DFT results

According to DFT-PBEsol, FeAu2CdZn4 in R-3m, no. 166 has a density ρ of 11.39 g cm⁻³, a mean NN distance of 2.606 Å, a lattice constant a of 4.358 Å, a unit cell dimension c of 21.89 Å and a mean bond length between the Fe site and its 8 nearest neighbours of 2.617 Å.

According to DFT-PBE, YPb3 in Pm-3m, no. 221 has a density ρ of 10.04 g cm⁻³, a mean NN distance of 3.464 Å, a lattice constant a of 4.899 Å and a mean bond length between the Pb site and its 12 nearest neighbours of 3.464 Å. Experimentally, YPb3 (Pm-3m) has a = 4.823 Å (diffraction).

According to PBE+D3(BJ), BiCl3 (bismuth chloride) in P-3, no. 147 has a density ρ of 3.897 g cm⁻³, a mean NN distance of 2.732 Å, a lattice constant a of 6.942 Å, a unit cell dimension c of 19.32 Å and a mean bond length between the Cl site and its 2 nearest neighbours of 2.738 Å. Experimentally, BiCl3 (Pna21) has a density of 4.75 g/cm³ (printed as specific gravity).

At the DFT-PBEsol level, BaHg2Si2Te7 in Pc, no. 7 shows a density ρ of 6.218 g cm⁻³, a mean NN distance of 2.649 Å, a lattice constant a of 8.080 Å, a lattice constant b of 7.059 Å, a unit cell dimension c of 16.02 Å and a β (conventional cell) of 119.6 degrees.